Simulation summary

DFT-PBE gives ordered Cd0.75Zn0.25Te in P-43m a lowest optical-branch frequency at the BZ center (negative for an imaginary mode) of 31.63 cm-1 and a birefringence Δn (n_e − n_o) of 0.000. DFT-PBE gives a sheet of tungsten disulphide (WS2) (remark: without LO-TO splitting) a top zone-centre optical mode of 426 cm-1. PET-OMat-S (machine-learned potential) gives Ga2Al3As5 in R3m (-4.5% biaxial strain in the (10-10) plane, other dimensions held) an elastic strain energy of 52.38 meV per atom and an average of the two in-plane principal stresses (tension taken as positive) of -8.614 GPa. BLYP predicts that ordered Ge0.5Si0.5C in R3m (fixed SnSiC2 cell) has a lowest optical-branch frequency at the BZ center (negative for an imaginary mode) of 201.9 cm-1. PET-OMat-S (machine-learned potential) gives ferroelectric orthorhombic zirconium dioxide a B_0 of 191 GPa. Experimentally, ZrO2 (P21/c) has a bulk modulus of 159 GPa (powder, 298 K, synchrotron X-ray diffraction under hydrostatic pressure). GW (G₀W₀@PBE) gives ordered Sn0.25Ge0.25Si0.5O2 in Pm a calculated band gap E_g of 4.05 eV. DFT-PBE gives zinc-blende cadmium sulphide (+2% [111] uniaxial strain) (remark: without LO-TO splitting) a top zone-centre optical mode of 215 cm-1. Measurements on CdS (F-43m) find a highest zone-centre phonon of 246 cm⁻¹ (film, 4.1 nm, 100 K, in situ resonant Raman). DFT-r2SCAN gives HgSe4Sn3 in R-3m a density ρ of 6.887 g cm⁻³, a mean NN distance of 2.962 angstrom, a lattice constant a of 4.230 angstrom, a lattice parameter c of 40.74 angstrom and an average Sn-site bond length (6 nearest neighbors) of 2.988 angstrom. DFT-PBE predicts that CrO6Re in P4/mmm (2.5 GPa) has an atomic volume of 12.6 Å³ per atom. optB88-vdW predicts that S6Se2SnW3 in Pm has an atomic volume of 20.6 Å³ per atom. BLYP predicts that Co3Cu2 in P-3m1 (+3.6% [0001] uniaxial strain) has a magnetic moment of 0.92 μB/atom. PBE+U predicts that BCo2FO3 in Pnma has an atomic volume of 10.3 Å³ per atom. DFT-PBE gives Au3LuPtZr in Cm (4 GPa) a lattice constant a of 9.480 angstrom, a unit-cell edge length b of 3.561 angstrom, a lattice parameter c of 7.182 angstrom, a density ρ of 15.53 g cm⁻³, a mean NN distance of 2.849 angstrom and a minimum first-shell coordination distance d_min of Pt of 2.775 angstrom. DFT-PBEsol gives BiSe4V in Cmcm (fixed BiPSe4 cell) a calculated band gap E_g of 0.00 eV. PET-OMat-S (machine-learned potential) gives Pd5CoGeSi2 in Amm2 a lowest optical-branch frequency at the BZ center (negative for an imaginary mode) of 66.30 cm-1. DFT-PBEsol gives CNZr2 in P4/mmm (+1.5% [100] uniaxial strain) a lowest optical-branch frequency at the BZ center (negative for an imaginary mode) of 212.4 cm-1. DFT-PBEsol gives ordered In0.25Al0.75As in Cm a lattice constant a of 13.55 angstrom, a unit-cell edge length b of 4.087 angstrom, a lattice parameter c of 7.076 angstrom, a density ρ of 4.265 g cm⁻³, a mean NN distance of 2.473 angstrom and a conventional unit-cell parameter β of 100.0 °. DFT-PBE predicts that CoNiSb6 in C2/m ((001) in-plane biaxial strain of -2%) has a lattice constant a of 12.70 angstrom, a unit-cell edge length b of 8.995 angstrom, a lattice parameter c of 9.159 angstrom, a density ρ of 7.467 g cm⁻³, a mean NN distance of 2.526 angstrom and a minimum first-shell coordination distance d_min of Sb of 2.511 angstrom. DFT-PBE predicts that Al3TaTi2 in P4/mmm (remark: doubtful: it includes the strain energy of another functional's geometry) has a formation enthalpy of -0.33 eV/atom. DFT-PBEsol predicts that ordered Sn0.5Si0.5O2 in I-4m2 has a lattice constant a of 3.760 angstrom, a lattice parameter c of 9.513 angstrom, a density ρ of 5.206 g cm⁻³ and a mean NN distance of 1.838 angstrom. Stillinger-Weber (force field) predicts that ordered Hg0.5Cd0.5Se0.25S0.25Te0.5 in Pmm2 ((001) in-plane biaxial strain of -1%) has an atomic volume of 29.6 Å³ per atom. SevenNet-l3i5+D3(BJ) (machine-learned potential) gives MgNiO6Ti2 in R3 ((0001) in-plane biaxial strain of +2%) an atomic volume of 10.5 Å³ per atom. DFT-PBE predicts that MnRb2Te2 in Ibam (8 GPa) has a calculated band gap E_g of 0.42 eV. DFT (LDA) predicts that MnS in P63/mmc has a formation enthalpy of -0.76 eV/atom. Measurements on MnS (cubic) find a formation enthalpy of -214.2 kJ/mol (298 K). WC predicts that Re3Se2Te6W in P3m1 has a magnetic moment of 0.06 μB/atom. DFT-PBE predicts that Co3Si4Zr in Pmm2 (fixed ZrTi3Si4 cell) has a magnetic moment of 0.21 μB/atom. DFT-PBEsol predicts that sodium stannite (Na2SnO2) in P212121 has an atomic volume of 16.4 Å³ per atom. PBE+D3(BJ) predicts that AgAu3O2 in R-3m has a CBM effective mass of 0.80 m₀. DFT-PBE gives ScCo3B2 in P6/mmm (+1.5% biaxial strain in the (11-20) plane, other dimensions held) a DOS within ~0.2 eV of E_F of 0.592 states/eV per atom, an elastic strain energy of 7.436 meV per atom and an average of the two in-plane principal stresses (tension taken as positive) of 7.462 GPa. DFT-PBEsol predicts that CoSeTeY in P3m1 has a DOS within ~0.2 eV of E_F of 0.782 states/eV per atom and an average electron speed at the Fermi level of 2.890 10⁵ m/s. PBE+U gives K2NiO7P2 in P21212 a lattice constant a of 7.905 angstrom, a unit-cell edge length b of 8.200 angstrom and a lattice parameter c of 5.656 angstrom. DFT-PBE predicts that AlCNbTi in R3m has a formation enthalpy of -0.61 eV/atom.